{"compound": "cubic perovskite PbMoO3", "space_group": "Pm-3m", "method": "PET-MAD-S 1.6 (machine-learned potential)", "bulk modulus [GPa]": 198}
{"compound": "Ir", "measured": "bulk modulus = 355 GPa (fcc)", "method": "optB88-vdW", "bulk modulus [GPa]": 352}
{"compound": "ordered Si0.5Ge0.5", "space_group": "P63/mmc, hexagonal", "method": "optB88-vdW", "bulk modulus [GPa]": 60}
{"compound": "Cs2CdHgCl6", "space_group": "Fm-3m", "method": "PET-MAD-S 1.6 (machine-learned potential)", "bulk modulus [GPa]": 33}
{"compound": "GaIn5P6", "space_group": "Cm, monoclinic", "method": "PET-MAD-S 1.6 (machine-learned potential)", "bulk modulus [GPa]": 66}
{"compound": "wurtzite CdSe", "space_group": "P63mc, hexagonal", "measured": "bulk modulus = 53.2 GPa (ultrasonics)", "method": "PBE", "bulk modulus [GPa]": 45}
{"compound": "WS2", "space_group": "Fd-3m, cubic", "measured": "WS2 (P63/mmc): bulk modulus = 61 GPa", "method": "PBE", "bulk modulus [GPa]": 78}
{"compound": "SnTiBa2O6", "space_group": "P4/mmm, tetragonal", "method": "MACE-MPA-0 (machine-learned potential)", "bulk modulus [GPa]": 145}
{"compound": "Sc2InGaO6", "space_group": "P-6m2", "method": "MACE-MPA-0+D3(BJ) (machine-learned potential)", "bulk modulus [GPa]": 167}
{"compound": "Co5Fe3B4", "space_group": "Amm2, orthorhombic", "method": "PET-OMat-S (machine-learned potential)", "bulk modulus [GPa]": 242}
{"compound": "spinel CdCr2Se4", "space_group": "Fd-3m", "measured": "bulk modulus = 81 GPa (powder, 300 K, synchrotron XRD in helium)", "method": "PBE", "bulk modulus [GPa]": 66}
{"compound": "InScAlN3", "space_group": "P3m1, trigonal", "method": "PBE", "bulk modulus [GPa]": 197}
{"compound": "Nb4C3N", "space_group": "Pm-3m, cubic", "method": "PBEsol", "bulk modulus [GPa]": 325}
{"compound": "Pd", "measured": "bulk modulus = 180.8 GPa (298 K, isothermal)", "method": "LDA", "bulk modulus [GPa]": 232}
{"compound": "Zr2WHfS8", "space_group": "C2/m, monoclinic", "method": "GFN1-xTB (tight binding)", "bulk modulus [GPa]": 24}
{"compound": "Co", "space_group": "Fm-3m", "measured": "bulk modulus = 182 GPa (300 K)", "method": "PBE", "remark": "doubtful", "bulk modulus [GPa]": 254}
{"compound": "CdHg2Zn5Se8", "space_group": "Pm", "method": "PET-OMat-S (machine-learned potential)", "bulk modulus [GPa]": 50}
{"compound": "Hf3TiAlSi3", "space_group": "Pm", "method": "PET-OMAD-S (machine-learned potential)", "bulk modulus [GPa]": 135}
{"compound": "PdIrSc", "space_group": "Imma, orthorhombic", "method": "MACE-MPA-0 (machine-learned potential)", "bulk modulus [GPa]": 156}
{"compound": "NiPdPt2Si4", "space_group": "Pm, monoclinic", "method": "MACE-MPA-0 (machine-learned potential)", "bulk modulus [GPa]": 171}
{"compound": "Cd2Bi2O7", "space_group": "C2/m", "method": "PET-MAD-S 1.6 (machine-learned potential)", "bulk modulus [GPa]": 66}
{"compound": "Co3Rh", "space_group": "Cmmm, orthorhombic", "method": "MACE-MPA-0 (machine-learned potential)", "bulk modulus [GPa]": 207}
{"compound": "ordered Hg0.25Cd0.75S0.5Te0.5", "space_group": "P3m1, trigonal", "method": "PET-OMat-S (machine-learned potential)", "bulk modulus [GPa]": 40}
{"compound": "LiPd2Sn", "space_group": "Fm-3m", "method": "PET-OMat-S (machine-learned potential)", "bulk modulus [GPa]": 106}
{"compound": "K3SI", "space_group": "R3, rhombohedral", "method": "r2SCAN+D4", "bulk modulus [GPa]": 12}
{"compound": "ordered InSe0.5S0.5", "space_group": "P-3m1, trigonal", "method": "revPBE+D3(BJ)", "bulk modulus [GPa]": 36}
{"compound": "AuNaO", "space_group": "Cmme, orthorhombic", "method": "PBEsol", "bulk modulus [GPa]": 47}
{"compound": "CuIr2FeTi4", "space_group": "R-3m, rhombohedral", "method": "MACE-MPA-0 (machine-learned potential)", "bulk modulus [GPa]": 177}
{"compound": "ordered Zr0.5Ti0.5SSe", "space_group": "P3m1, trigonal", "method": "PBE+D3(BJ)", "bulk modulus [GPa]": 42}
{"compound": "cubic perovskite NbCaO3", "space_group": "Pm-3m, cubic", "method": "r2SCAN", "bulk modulus [GPa]": 194}
{"compound": "NbO2", "space_group": "Pa-3, cubic", "measured": "NbO2 (I41/a): bulk modulus = 235 GPa", "method": "PBEsol", "bulk modulus [GPa]": 271}
{"compound": "rock-salt HfN", "space_group": "Fm-3m, cubic", "system": "at a pressure of 10 GPa", "measured": "HfN (rock salt, Fm-3m) at ambient pressure: bulk modulus = 306 GPa (from single-crystal elastic constants)", "method": "PBE", "bulk modulus [GPa]": 314}